## Ni4V9O27 [P1]
r2SCAN+U results
remark: the magnetic order is undecided
total magnetic moment per atom: 0.17 Bohr magnetons per atom

## Sc9Ti2Ta2C11 [P-1]
r2SCAN results
remark: the magnetic order is undecided
total magnetic moment per atom: 0.04 Bohr magnetons per atom

## GdB3O6 [R3]
r2SCAN results
remark: the magnetic order is undecided
total magnetic moment per atom: 0.70 Bohr magnetons per atom

## CsBaAu3 [Pmmn], (001) surface
r2SCAN results
E$_{vac}$ − E$_F$: 1.61 eV

## NaNi$_2$InTe$_2$ [P6$_3$/mmc]
r2SCAN results
E$_f$: -0.40 eV per atom

## Cu2ZnSnTe2Se2 [C2]
r2SCAN+rVV10 results
bulk modulus B$_0$: 60 GPa

## Zn$_5$Ga$_{16}$Sn$_3$SbAs$_{23}$ [P1]
r2SCAN results
E-modulus: 92 GPa

## FeB$_3$ [C2/m]
r2SCAN results
remark: the magnetic order is undecided
highest magnetic moment on any atom: 0.69 μB
μ$_{0M}$: 0.00 T
magnitude of the spin polarisation of the Fermi-level density of states: 0.00 %
energy gain of the FM state over the most stable alternative spin configuration: -4 meV per magnetic atom

## Mn$_7$W(PO$_4$)$_{12}$ [P1]
r2SCAN results
E$_f$: -2.14 eV per atom

## ordered Mg$_{1.5}$Hg$_{0.5}$Pt$_3$Ga [P3]
r2SCAN results
E$_f$: -0.62 eV per atom

## FeCr(PO4)2 [C2/m], face: (1 1 2)
r2SCAN+U results
O₂ evolution overvoltage: 1.32 V
ΔG_O* − ΔG_OH*: 2.55 eV
ΔG(*OH): 1.61 eV

## magnesium disulfate [Pa$\bar{3}$]
r2SCAN results
density: 2.37 g/cm^3
energy above the convex hull of competing phases: 74 meV atom⁻¹
E$_{coh}$ per atom: 4.47 eV per atom

## Ba$_4$CuNiTi$_2$O$_{12}$ [C2/m]
HSE06 results
computed energy gap: 0.50 eV

## ScCo7Ga16 [C2/m]
r2SCAN results
total magnetic moment per atom: 0.00 Bohr magnetons per atom

## Ba$_{14}$AcBi$_6$In$_6$PaO$_{42}$ [R$\bar{3}$]
r2SCANh results
density: 7.64 g/cm^3
energy above the convex hull of competing phases: 6 meV atom⁻¹

## ReIr [P-6m2]
r2SCAN results
G: 222 GPa
E-modulus: 562 GPa

## ScSbS$_3$ [Pnma]
HSE06+D3 results
E$_f$: -1.26 eV per atom

## CsHf2Zr2N5 [R-3m], no spin
r2SCAN+rVV10 results
V/N: 13.8 Å³ per atom

## Nb$_2$GaGe$_2$Si [Pmma]
r2SCAN results
density: 7.38 g/cm^3
energy above the convex hull of competing phases: 95 meV atom⁻¹
E$_{coh}$ per atom: 5.00 eV per atom
total DOS at the Fermi energy: 0.42 per eV per atom

## NaSiBO$_4$ [I$\bar{4}$]
HSE06 results
computed energy gap: 7.84 eV

## SrPbTe$_2$ [R$\bar{3}$m]
r2SCAN+rVV10 results
remark: with spin-orbit coupling
energy above the convex hull of competing phases: 31 meV atom⁻¹

## CsAg$_2$PaTe$_2$S$_2$ [C2/m]
HSE06 results
computed minimum vertical gap between the valence and conduction bands: 1.20 eV
computed SOC-corrected band gap: 0.74 eV

## ordered Mg$_{0.5}$Cd$_{0.5}$S [P$\bar{4}$m2]
G0W0@r2SCAN (with r2SCAN's spin-orbit coupling added) results
computed lowest direct G₀W₀ quasiparticle gap including SOC: 3.73 eV
computed E$_g$,dir − E$_g$ (G0W0+SOC): 0.00 eV

## InTa$_4$S$_8$ [R3m]
HSE06 results
computed minimum vertical gap between the valence and conduction bands: 0.81 eV

## Ca2PtO4 [Pbam], (201) surface
r2SCAN results
ionization energy: 3.47 eV

## niobium dioxide fluoride [P3$_1$21]
r2SCAN+rVV10 results
density: 4.01 g/cm^3
energy above the convex hull of competing phases: -18 meV atom⁻¹
E$_{coh}$ per atom: 6.45 eV per atom
experimental value: NbO2F (cubic, Pm-3m): density 4 g/cm³ (298 K)

## h-BN [P63/mmc]
HSE06+D3 results
E$_f$: -1.35 eV per atom
experimental value: formation enthalpy -250.7 kJ/mol (powder, 298.15 K, fluorine bomb calorimetry)

## BaHfSeS$_2$ [Pnma]
r2SCAN results
density: 6.03 g/cm^3
energy above the convex hull of competing phases: 23 meV atom⁻¹
E$_{coh}$ per atom: 5.44 eV per atom

## Cs$_7$SbTe$_2$ [Immm]
r2SCAN+rVV10 results
E$_f$: -0.96 eV per atom

## Ni$_3$Pt$_5$ [P$\bar{3}$m1]
r2SCAN results
V/N: 13.9 Å³ per atom

## KB$_5$C [P3$_1$]
r2SCAN results
E$_f$: -0.17 eV per atom

## Tl2WO6 [P321]
r2SCAN+rVV10 results
density: 9.67 g/cm^3
energy above the convex hull of competing phases: 35 meV atom⁻¹
E$_{coh}$ per atom: 4.83 eV per atom